| Compound | Symmetry | Case | Functional | Remark | Result | observed |
|---|---|---|---|---|---|---|
| Cd1 Cs2 F6 Na1 | Fm$\bar{3}$m | (001)-plane biaxial strain: +1.2% | PBEsol | - | density of states within about 0.2 eV of the Fermi level 0.861 states/eV per atom; energy relative to the unstrained cell 1.025 meV/atom; mean in-plane stress, positive in tension 0.756 GPa | - |
| K2NiF4-type Ca$_{2}$SiO$_{4}$ | - | +1.5% shear, axes [001] and [100] | r2SCAN | without LO-TO splitting | highest zone-center phonon 742 cm-1 | - |
| As1 Au1 Te4 | C2/m | at 3 gigapascals | PET-OMat-S (machine-learned potential) | without LO-TO splitting | highest zone-center phonon 137 cm-1 | - |
| Al1 Ga6 N7 | I$\bar{4}$m2 | - | PBEsol | - | formation energy -0.70 eV/atom | - |
| α-KHF$_{2}$ | I4/mcm | - | LAK | - | electron effective mass 0.56 m_e | - |
| In1 La3 Tl1 | Imm2 | - | rev-vdW-DF2 | - | volume 33.1 Å³/atom | - |
| H2 I2 K4 S1 Se1 | Pm | - | r2SCAN+D3(BJ)-ATM | - | hole mass (harmonic mean over directions) 1.616 m_e; highest zone-centre vibration of the computed cell 2648 cm⁻¹; energy of mixing from K2HSI and K2HSeI in the P21/m structure 1.363 meV/atom | - |
| PbZnSe2 | I-42d | - | PBEsol | - | lowest optical phonon at the zone centre (negative if imaginary) 38.91 cm⁻¹ | - |
| S1 Se2 Y2 | R$\bar{3}$m | in the Bi$_{2}$SSe$_{2}$ lattice | HSE06+D3 | - | mean distance to the nearest neighbour 2.773 Å; mean distance from the Y site to its 6 nearest neighbours 2.836 Å | - |
| ReMoB2 | Amm2 | - | HSE06 | without LO-TO splitting | highest zone-center phonon 721 cm-1 | - |
| Mg2AuAl3 | R-3m | - | PBEsol | - | volume 17.9 Å³/atom | - |
| Cs1 H4 K1 Rb2 | P4/mmm | (001)-plane biaxial strain: -3% | HSE06 | without LO-TO splitting | highest zone-center phonon 701 cm-1 | - |
| ordered CdSe$_{0.125}$Te$_{0.875}$ | P$\bar{4}$2m | - | r2SCAN | - | lowest optical phonon at the zone centre (negative if imaginary) 32.95 cm⁻¹ | - |
| Pd1 Te2 | Pa$\bar{3}$ | - | r2SCAN | - | longitudinal speed of sound in a polycrystal 3.640 km/s; transverse speed of sound in a polycrystal 1.679 km/s; elastic Debye temperature 193.3 K | Pd1 Te2 (trigonal CdI2 type, P-3m1): Debye temperature = 202 K (single crystal, calorimetric, thermal relaxation calorimetry) |
| half-Heusler CoNbSb | - | - | PBEsol | - | density of states within about 0.2 eV of the Fermi level 1.532 states/eV per atom; mean Fermi velocity 2.101 10⁵ m/s; Drude plasma energy (mean over directions) 3.868 eV; resistivity times mean free path, ρλ (mean over directions) 9.358 10⁻¹⁶ Ω m² | - |
| MgHf2C | R-3m | - | r2SCAN | - | density 9.053 g/cm³; mean distance to the nearest neighbour 2.507 Å; lattice constant a 3.274 Å; lattice constant c 23.31 Å; mean distance from the Hf site to its 3 nearest neighbours 2.258 Å | - |